First-principles data

1. monoclinic Ba₆SbB₃S₁₂ (space group No. 14): RPBE (remark: it relaxed far from the starting structure) calculated min. direct gap 2.71 eV
2. beta-K₃AlF₆ (space group No. 87): DFT (PBEsol) average volume per atom 15.2 Å^3/atom
3. La2ZrS5 (space group Pnma): B3LYP a 11.944 Å, unit-cell parameter b 8.210 Å, c 7.581 Å [measured: a = 11.478, b = 8.201, c = 7.38 Å (100 K, diffraction, on the paper's own axes)]
4. β-PbO₂ (space group No. 136): AM05 a 5.024 Å, c 3.403 Å [measured: a = 4.931, c = 3.367 Å (plattnerite)]
5. T′-Nd₂CuO₄ (space group No. 139): optB88-vdW a 3.970 Å, c 12.277 Å [measured: a = 3.944 Å (tetragonal)]
6. orthorhombic Rh₂Si (space group No. 62): r2SCAN+rVV10 net magnetization 0.00 Bohr magnetons per atom
7. srebrodolskite (Ca₂Fe₂O₅): B3LYP calculated electronic band gap 3.22 eV
8. cubic BaIrO₃ (space group No. 221): r2SCANh Ir spin magnetic moment m_s 0.46 μ_B
9. rhombohedral Cs₄PbBr₆: HSEsol E_f -1.72 eV per atom
10. A15 Nb₃Al (space group No. 223): hybrid DFT (HSE06) Nb spin magnetic moment m_s 0.18 μ_B
11. fergusonite LaNbO4 (space group C2/c): PBE0 average volume per atom 13.9 Å^3/atom [measured: volume = 13.95 Å³/atom (diffraction)]
12. NaClO3 (space group P213): PET-OMATPES (a learned potential that was trained on r2SCAN), at its own relaxed structure and not DFT's E_f -0.72 eV per atom [measured: formation enthalpy = -365.8 kJ/mol (298 K)]
13. orthorhombic VOCl (space group No. 59): r2SCAN+rVV10 average volume per atom 16.2 Å^3/atom [measured: volume = 16.44 Å³/atom (diffraction)]
14. orthorhombic Ca₂Ge: r2SCAN-L calculated electronic band gap 0.58 eV
15. CrOCl (space group Pmmn): DFT (PBE) Cr spin magnetic moment m_s 2.37 μ_B
16. fluorite-type LuH2 (space group Fm-3m): HSEsol θ_D 401 K [measured: Debye temperature = 361 K]
17. orthorhombic OsB₂: DFT (PBE) C33 756 GPa, C44 194 GPa, C66 192 GPa
18. filled skutterudite CeFe4P12 (space group Im-3), on the r2SCAN structure: RPA bulk modulus K 196 GPa [measured: bulk modulus = 162 GPa (filled skutterudite, high-pressure X-ray diffraction)]
19. tetragonal LaAgSb₂ (space group No. 129): RPBE average volume per atom 27.8 Å^3/atom
20. orthorhombic Sr₂SnS₃F₂ (space group No. 62): SCAN a 5.936 Å, unit-cell parameter b 18.824 Å, c 5.934 Å [measured: a = 5.936, b = 18.842, c = 5.949 Å (diffraction, on the paper's own axes)]
21. kyawthuite (BiSbO4) (space group C2/c): r2SCAN, harmonic (remark: without LO-TO splitting) highest phonon wavenumber at q = 0 (without LO–TO splitting) 774 cm⁻¹ [measured: highest zone-centre phonon = 783 cm⁻¹ (powder, Raman)]
22. filled skutterudite LaRu₄Sb₁₂: hybrid DFT (HSE06) E_f -0.50 eV per atom
23. orthorhombic SmCrO₃: rev-vdW-DF2 average volume per atom 11.3 Å^3/atom [measured: SmCrO3 (Pm-3m): volume = 11.50 Å³/atom (diffraction)]
24. spinel MnCr2S4 (space group Fd-3m): vdW-DF2 net magnetization 0.14 Bohr magnetons per atom [measured: net moment = 0.176 μB/atom (roughly, in a non-collinear structure of the Yafet–Kittel type, at 1.8 K, by SQUID magnetometry, on a single crystal)]
25. CeSn3 (space group Pm-3m): vdW-DF-cx C33 101 GPa, C44 44.7 GPa, C66 44.7 GPa
26. rhombohedral NiCO₃ (space group No. 167): r2SCAN+D4 a 4.584 Å, c 14.565 Å [measured: a = 4.598, c = 14.723 Å (calcite type, 299 K, X-ray diffraction)]
27. ZnSc2S4 (space group Fd-3m), on the r2SCAN structure: LC-ωPBE calculated electronic band gap 6.27 eV [measured: band gap = 2.07 eV (powder, diffuse reflectance)]
28. cubic double perovskite Ba₂ZnWO₆: vdW-DF-cx a 8.097 Å [measured: a = 8.116 Å]
29. CsCl-type LuPd (space group No. 221): r2SCAN+D4 net magnetization 0.00 Bohr magnetons per atom
30. rock salt EuTe: DFT (r2SCAN) cohesive energy per atom 4.21 eV per atom
31. tetragonal Ba₂Cu₃O₄Cl₂ (space group No. 139): revTPSS Cu spin magnetic moment m_s 0.50 μ_B [measured: ordered moment = 0.61 μB (for Cu, 5 K, neutron powder diffraction)]
32. orthorhombic PdSe₂: r2SCAN-L average volume per atom 23.4 Å^3/atom [measured: volume = 21.20 Å³/atom (diffraction)]